Simulation summary

ordered In₀.₈Ga₀.₂N (space group R3m), Fᵢ× center, 30-atom cell / HSE06 / calculated widest band gap in the vicinity of the Fermi level 0.935 eV / calculated energy of the lowest unoccupied state relative to the highest occupied state 0.935 eV / net spin magnetisation per cell 1 Bohr magnetons / highest spin magnetic moment among all atomic sites 0.601 Bohr magnetons [experimental value: In0.8Ga0.2N (alloy, P63mc): band gap 0.98 eV (film, 10 K, photoluminescence)]
honeycomb Li₂IrO₃, Hf_Ir center, 1 in 6 / r2SCAN / calculated widest band gap in the vicinity of the Fermi level 1.833 eV / calculated energy of the lowest unoccupied state relative to the highest occupied state 0.000 eV [experimental value: undoped Li2IrO3 (C2/m): band gap 0.34 eV (optical conductivity onset)]